Calculated properties

PBEsol0 predicts that monoclinic TaY<sub>2</sub>PO<sub>8</sub> (No. 8) has a calculated smallest direct gap of 5.625 eV. HSE06@PBE predicts that Sr2OCl2 (Cmmm) has a calculated smallest direct gap of 5.444 eV. r2SCAN predicts that monoclinic ZnMg<sub>7</sub>O<sub>8</sub> (No. 10) (+1.2% [100]/[010] shear strain) has a calculated smallest direct gap of 4.669 eV. GW (G0W0 from PBE) gives LaScAl2O6 (R32) a calculated smallest direct gap of 6.151 eV. r2SCAN gives trigonal Cd<sub>2</sub>SeTe (No. 156) (under 2 GPa) a calculated smallest direct gap of 0.730 eV. PBEsol predicts that monoclinic ScAlO<sub>3</sub> (scandium aluminate) (No. 8) ((100)-plane biaxial strain: +1.5%, cell clamped out of plane) has a calculated smallest direct gap of 4.151 eV. PBE0@PBE gives orthorhombic Hf<sub>2</sub>SnSiO<sub>8</sub> (No. 71) a calculated smallest direct gap of 4.673 eV. r2SCAN gives Sn3S4Se2 (P-3m1) a calculated smallest direct gap of 1.236 eV. GW (G0W0 from LDA) gives BaBrI (F-43m) a calculated smallest direct gap of 5.942 eV. When BaBrI (Pnma) is measured, the band gap is 5.58 eV (measured exciton peak). HSE06 predicts that a sheet of P2Te2S has a calculated smallest direct gap of 1.158 eV. HSE06 gives Ba2PbO4 (I4/mmm) (on the lattice of Ba2SnO4) a calculated smallest direct gap of 3.020 eV. B3LYP predicts that trigonal GaScN<sub>2</sub> (No. 156) (+1.8% [11-20]/[0001] shear strain) has a calculated smallest direct gap of 4.063 eV. PBEsol gives rhombohedral GeSi<sub>3</sub> (No. 160) (under biaxial strain of +1.5% in the (0001) plane) a calculated smallest direct gap of 0.651 eV. HSE06@PBE gives Al8P5As3 (Pm) (on the lattice of Ga8P5As3) a calculated smallest direct gap of 2.465 eV. HSE03 predicts that trigonal Ga<sub>2</sub>BiN<sub>3</sub> (No. 156) has a calculated smallest direct gap of 0.316 eV. mBJ gives rutile germania (+6.75% [100]/[001] shear strain) a calculated smallest direct gap of 3.066 eV. In experiments on unstrained GeO2 (rutile, P42/mnm), the band gap is 4.68 eV (10 K, optical absorption).